Computed values

[PET-OMat-S (machine-learned potential)] LuGa3 (#139): atomic volume = 19.2 Å^3/atom [experiment: LuGa3 (Pm-3m): volume 18.11 Å³/atom (diffraction)]